DFT results

Calculations on Ba2SrSn2O7 (I4/mmm) with r2SCAN yield an electron effective mass m* of 0.36 m_0.
Calculations on chalcopyrite AgAlS2 (at 1 GPa) with PBEsol yield an atomic volume of 20.4 Å³/atom. In experiments on AgAlS2 (I-42d) at ambient pressure, the volume is 20.80 Å³/atom (diffraction).
With LDA, we obtain for trigonal BaSi2 (P-3m1, No. 164) (+1.5% biaxial strain in the (11-20) plane, other dimensions held) a DOS near EF (about ±0.2 eV) of 0.318 states/eV per atom and an avg. Fermi velocity vF of 5.540 10⁵ m/s.
With MACE-MPA-0 (machine-learned potential), we obtain for monoclinic V3NiO8 (Cm, No. 8) an atomic volume of 12.0 Å³/atom.
Calculations on tetragonal Rh8Co (I4/mmm, No. 139) (at 4 GPa) with r2SCAN yield a unit-cell parameter a of 7.985 angstrom, a c lattice constant of 3.766 angstrom, a density of 12.20 g/cm^3 and a mean nearest-neighbor separation of 2.636 angstrom.
With PET-OMat-S (machine-learned potential), we obtain for orthorhombic Mg4Sn3 (Immm, No. 71) (at 0.5 GPa) an atomic volume of 23.5 Å³/atom.
With optB88-vdW, we obtain for Pt2AgAuGa4 (Pm) (-1% biaxial strain in the (010) plane) a calculated band gap Eg of 0.00 eV.
Calculations on monoclinic C5FeS5 (C2/c, No. 15) with rVV10 yield an atomic volume of 22.2 Å³/atom.